Computed values

PBEsol predicts that ZrHf5CN5 (Cm) has an average volume per atom of 11.6 Å^3/atom. GFN1-xTB (tight binding) gives ordered MoS1.75Se0.25 (Cm) (remark: doubtful: it relaxed to a cell whose proportions differ from the given one's by over 8%) an average volume per atom of 18.2 Å^3/atom. rigid-ion Morse (force field) gives cubic barium titanate (under 1.5 GPa pressure) an average volume per atom of 12.7 Å^3/atom. Measurements on BaTiO3 (Pm-3m) at ambient pressure find a volume of 13.14 Å³/atom (298 K, diffraction). PBE predicts that CuYLaO4 (Aem2) (+1.2% equibiaxial strain in (010)) has an average volume per atom of 13.5 Å^3/atom. PBE gives SiO2 (I41/amd) (remark: doubtful: it includes the strain energy of another functional's geometry) a total energy with respect to the C2221 structure of 231.8 meV atom⁻¹. PBEsol predicts that SrAg4P2 (R-3m) has an average volume per atom of 19.0 Å^3/atom. PET-MAD-S 1.6 (machine-learned potential) gives CsNa3Se6 (Cm) a K0 of 19 GPa. MACE-MPA-0 (machine-learned potential) predicts that Hg4SSe2Te (P3m1) has a K0 of 39 GPa. PBE predicts that Cr2PdB (I-4) has a largest atomic spin magnetic moment of 0.000 μ_B. PET-OMAD-S (machine-learned potential) predicts that TiCr3Al2C2 (P3m1) (+2.4% uniaxial strain along [11-20]) has an average volume per atom of 11.6 Å^3/atom. PBE+D3(BJ) gives bayerite H3AlO3 a cell parameter a of 4.733 Å, a lattice constant b of 8.659 Å, a unit-cell edge length c of 5.063 Å, a calculated density of 2.572 g/cm^3, a mean distance to the closest neighbouring atom of 1.111 Å and an interaxial angle β in the conventional cell of 103.9 degrees. In the lab, H3AlO3 (gibbsite, P21/c) shows a density of 2.4 g/cm³ (average for mineral). rVV10 gives a 2D form of MoSeTe (remark: doubtful) an ionization energy of 4.81 eV. PBEsol predicts that Al4SbPAs2 (Pm) has an average volume per atom of 23.8 Å^3/atom. PBE predicts that ordered Hf0.5Ti0.5O2 (P-4m2) has an average volume per atom of 10.6 Å^3/atom. SCAN predicts that In5GaP6 (P3m1) (+1.5% uniaxial strain along [0001], other dimensions held) has a directionally averaged hole effective mass (harmonic mean) of 0.165 m_0. LDA (VWN) predicts that K2Se (Fm-3m) (on the lattice of K2Te) has an electron band mass of 0.30 m_0. HSE06@PBE predicts that spinel cadmium indate (Fd-3m) (+2.4% equibiaxial strain in (001)) has a calculated energy gap of 2.15 eV. GFN1-xTB (tight binding) gives titanium dioxide-II (+1.6% strain applied along the [001] axis) an average volume per atom of 9.2 Å^3/atom. In experiments on unstrained TiO2 (P42/mnm), the volume is 10.41 Å³/atom (diffraction). PBEsol gives WSiC2 (P3m1) (+2.25% biaxial strain in the (0001) plane) a lowest optical phonon frequency at Γ (imaginary shown as negative) of 151.5 1/cm. PBEsol predicts that a 2D form of VTa3Se8 has an electron work function of 4.78 eV. PBEsol predicts that Rh2Y (Fd-3m) (-0.75% equibiaxial strain in (001)) has a calculated density of 9.540 g/cm^3, a mean distance to the closest neighbouring atom of 2.765 Å, a minimum distance from Y to its nearest neighbors of 3.069 Å, a distance from Y to its farthest first-shell neighbor of 3.218 Å and a lattice strain perpendicular to the (001) planes of 0.860 %. PBE+D3(BJ) gives In3GaSe4 (P3m1) (+2.4% uniaxial strain along [1-100], other dimensions held) a mean distance to the closest neighbouring atom of 2.624 Å, a minimum distance from In to its nearest neighbors of 2.633 Å and a distance from In to its farthest first-shell neighbor of 2.797 Å. PBEsol gives Ga3PAs2 (P6_3mc) an energy per atom referenced to the P3m1-ordered phase with 33% unlike pairs of -0.005 meV atom⁻¹. rev-vdW-DF2 predicts that antimony trioxide (Fd-3m) (-0.5% equibiaxial strain in (001)) has an electron band mass of 0.56 m_0.